DFT results

Calculations on rhombohedral Br6GdKNa2 (space group R3) with r2SCAN+rVV10 (remark: the magnetic order is undecided) yield a net magnetization of 0.70 μB/atom. Calculations on Mo2SeS3 (space group P3m1) with HSE06 yield a calculated energy gap of 1.17 eV. As measured, Mo2SeS3 (alloy, P63/mmc) has an optical gap of 1.79 eV (1 layer, photoluminescence). With r²SCAN, we obtain for chalcopyrite zinc tin phosphide an average volume per atom of 22.6 Å³/atom. Calculations on orthorhombic CuScSrTe3 (space group Cmcm) with an optimally tuned hybrid (PBE-based) yield an optimally tuned short-range exact-exchange fraction of 33.5 % and a second central moment of the Wannier function used in the tuning procedure of 3.09 Å².